First-principles data

At the DFT (PBEsol) level, PdNiCu2Sn4 (space group P-3m1, #164) shows a density of states within about 0.2 eV of the Fermi level of 0.373 states/eV per atom.

According to DFT-LDA, Sr2TiMnSe6 (space group Fm-3m, #225) has a density of states within about 0.2 eV of the Fermi level of 0.484 states/eV per atom, a spin polarisation near the Fermi level of 15.15 % and a largest spin moment on one atom of 2.681 μB.

According to PBE+D4, LiAuAsCl (space group Pmmn, #59) (remark: doubtful: the k-mesh, or the interpolation on it, may be too coarse) has a density of states within about 0.2 eV of the Fermi level of 0.165 states/eV per atom.

At the DFT (PBEsol) level, hcp Co (space group P63/mmc) (+2% uniaxial strain along [0001]) shows a density of states within about 0.2 eV of the Fermi level of 0.884 states/eV per atom, a mean Fermi velocity of 3.706 10⁵ m/s, a spin polarisation near the Fermi level of -64.49 %, a largest spin moment on one atom of 1.592 μB, an energy relative to the unstrained cell of 4.947 meV/atom and a uniaxial stress, positive in tension of 7.655 GPa. In experiments on unstrained Co (P63/mmc), the ordered moment is 1.71 μB (powder, for Co).